First-principles data

LDA run on rhombohedral Mg2Sc2Ag3 (R-3m) (remark: doubtful: it includes the strain energy of another functional's geometry) finished: energy of formation = -0.21 eV per atom
PBEsol run on Heusler MnCo2Ge, uniaxial [111] strain of -0.8% finished: net moment = 1.25 μB per atom [observed: unstrained MnCo2Ge (Fm-3m): saturation moment per atom = 1.25 μB (polycrystal, 4.2 K, magnetisation at 70 kOe)]
HSE06 run on Pd4Zn3Al (I4/mmm) finished: density of states within about 0.2 eV of the Fermi level = 0.268 states/eV per atom
TASK run on trigonal YSbO2S (P3m1) finished: mean electron mass = 0.59 electron masses